First-principles data

compound & symmetry & system & functional & mean atomic volume [Å^3/atom] & experiment \\
\hline
tungsten(VI) dioxydibromide & Pmma & uniaxial [100] strain of -1% & rev-vdW-DF2 & 24.9 & - \\
PtMoS4 & P-3m1 & uniaxial [0001] strain of +1% & PBE+D3(BJ) & 17.7 & - \\
Pb2MgO3 & P4mm & - & rev-vdW-DF2 & 18.3 & - \\
Rb5PBr2 & P4/mmm & - & PBE+D3(BJ) & 49.7 & - \\
triiron tetraselenide & C2/m & - & MACE-MPA-0 (machine-learned potential) & 16.4 & volume = 17.70 Å³/atom (diffraction) \\
BaCuTeF & P4/nmm & - & PET-MAD-S 1.6+D3(BJ) (machine-learned potential) & 22.4 & - \\
NbScCa2O6 & P4/mmm & - & PBEsol & 12.7 & - \\
palladium & - & - & GFN1-xTB (tight binding) & 15.8 & volume = 14.71 Å³/atom (diffraction) \\
CsCl-type thorium monophosphide & - & - & PET-OMat-S (machine-learned potential) & 22.4 & ThP (Fm-3m): volume = 24.62 Å³/atom (diffraction) \\
B2NP & Cmm2 & - & PBE+D3(BJ) & 12.6 & - \\
cobalt monosilicide & P6_3/mmc & - & GFN1-xTB (tight binding) & 12.9 & - \\
ordered Ta0.2Nb0.8N & Amm2 & - & PBEsol & 10.6 & - \\